DFT results

crystal  space group  case  theory  remark  result  experiment
amorphous oxide with a metal composition of In:Ga:Zn = 2:1:2  -  O atom (bonded to 3 Zn; 2.90 Å from the defect) at interstitial H (charge -1; as a hydroxyl; nearest metals Ga at 2.4 Å, Zn at 2.4 Å, Zn at 2.6 Å, Zn at 2.7 Å and Zn at 2.9 Å)  DFT-r2SCAN  not checked against measurements; a learned potential made the glass; metals trap two of the electrons, and in HSE06 such forms are almost never as stable as charge +1; includes a lasting rearrangement of the glass; without the cell's charged background, about 0.2 eV higher per unit of positive charge; with the core hole its sign may differ  initial-state O 1s binding-energy shift (relative to its element's mean in the defect-free film) -0.61 eV; initial-state O 1s binding-energy shift (relative to the same atom without the defect) -0.09 eV  -
amorphous In-Zn-O with In:Zn = 2:1  -  O atom (neighbours In at 2.17 Å (which has 6 O), In at 2.20 Å (3 O), In at 2.23 Å (6 O), In at 2.34 Å (6 O); 3.5 Å from the defect) at an O vacancy (charge 0; the missing O was bonded to 3 In; nearest metals In at 1.7 Å, In at 1.8 Å, In at 2.8 Å, In at 3.3 Å and In at 3.7 Å)  HSE06 on r²SCAN geometries  such values missed their lab check; a learned potential made the glass  quadrupole coupling C_Q of ¹⁷O -2.76 MHz; field-gradient asymmetry η 0.74  -
amorphous InGaZnO4 of low density (4.75 g/cm³)  -  O atom (bonded to 1 In and 2 Zn; 3.37 Å from the defect) at an O vacancy (charge +2; the missing O was bonded to 3 In and 1 Ga; nearest metals In at 2.4 Å, In at 2.6 Å, Ga at 2.7 Å, In at 3.0 Å and Zn at 3.6 Å)  LAK on r²SCAN geometries  such values missed their lab check; a learned potential made the glass; the structure isn't a minimum in HSE06; includes a lasting rearrangement of the glass  quadrupole coupling C_Q of ¹⁷O 5.64 MHz  -
amorphous Si3N4 with 4.3 NH2 and 4.3 NH per nm²  -  reaction N-H* + Hf(NO3)4 → N-Hf(NO3)3* + HNO3 at a full inhibitor layer of acetylacetone (enol) (bound by Hacac + NH2* → C5H7O2* + NH3; 3.4 per nm²), less one molecule per cell,, 1.16 nm² cell, gas at 10 Pa  transition-state theory on r²SCAN+rVV10  not checked against measurements; from a constrained structure, not a true saddle; its edge-sharing tetrahedra may be unusually reactive; one patch of a glass that a learned potential made; the slab has a lower form; the true top may be higher; with estimated vibrations  Arrhenius activation energy of the reaction from the adsorbed state (250 °C) 2.66 eV; log10 of the prefactor of the reaction from the adsorbed state in s⁻¹ (250 °C) 13.1; log10 of the rate constant of the reaction from the adsorbed state in s⁻¹ (250 °C) -12.6; log10 of the reaction probability per collision (250 °C) -17.3  -
electron-impact fragmentation of RuBr(CO)3 gas into the cation Ru(CO)3⁺ and the atomic anion Br⁻  -  -  CCSD(T)//ωB97X-D3(BJ)  not checked against measurements  thermochemical threshold energy at 0 K 7.23 eV  -
CaF2  Fm-3m  Na on Ca's site, in its lowest form at each charge  DD-r²SCAN  not checked against measurements  relaxation volume (charge 0) 2.6 Å³  -
alpha-Ga2O3  R-3c  point defect Mg_{Ga}  r²SCAN with HSE06 band edges + a polaron self-interaction correction  a charge may not be stable; the host's gap may be too narrow; the carriers probably lie mostly on the host's atoms; this method missed its lab check  transition level above valence band (0/-1) 1.02 eV; transition level below conduction band (0/-1) 3.62 eV  Ga2O3 (β, C2/m): defect level above the valence band = 1.1 eV (single crystal, for Mg, acceptor (0/-), level assumed equal to activation energy, resistivity activation energy)
clean Ru(0001) surface  -  tricarbonyl(2,3-dimethylbutadiene)ruthenium adsorbed on a full inhibitor layer of butanal (bound by butanal → C4H7O* + ½ H2; 3.8 per nm²), 1.57 nm² surface unit cell  r²SCAN+rVV10  -  shortest distance from the molecule's H to an inhibitor's H 2.06 Å; height of the precursor's Ru above the undisturbed layer's top heavy atom 2.2 Å; net Bader charge of the adsorbed molecule -0.01 e  -
δ-Ni3Sb  -  in the setting with a < b  RPBE  -  lattice constant a 4.3224 Å; lattice constant b 5.3793 Å; lattice constant c 4.5904 Å  a = 4.301, b = 5.35, c = 4.526 Å (diffraction, on the paper's own axes)
SrTiO3 crystallized in a perovskite lattice  -  (110) film at +2% biaxial strain, space group Cc, pseudocubic axes a ≤ b, single domain at 0 K and fixed strain  DFT-PBEsol  the same calculation in r2SCAN+rVV10 missed its lab check; the cell is polar, so this may be a frozen ferroelectric's response; omits the quantum motion that keeps real SrTiO3 non-polar  lowest principal static permittivity 65.3; middle principal static permittivity 98.9; highest principal static permittivity 130  -
polar o-ZrO2 with 12.5% of the cations replaced by Bi and 3.12% of the O sites left vacant as compensation  -  at zero stress, single quasirandom Zr28Bi4O62 supercell without domain walls, tensor axes: 1 long axis, 3 along P (P = 0 in fluorite)  DFT-HSE06  not checked against measurements; uncertain, as one strain is very soft  piezoelectric constant d33 -2.3 pm/V; piezoelectric constant d31 -7.3 pm/V; piezoelectric constant d32 -2.8 pm/V; piezoelectric constant d15 -10.4 pm/V; piezoelectric constant d24 7.6 pm/V  -
rhombohedral LaAlO3  R-3c  point defect v_{La}, charge -3, atom: O with 2 Al at 1.86 to 1.87 Å and 3 La at 2.59 to 2.66 Å, 2.7 Å from the defect  DFT-r2SCAN  -  Bader charge of O (ground state) -1.56 e; change in the Bader charge of O (from the perfect crystal) -0.01 e  -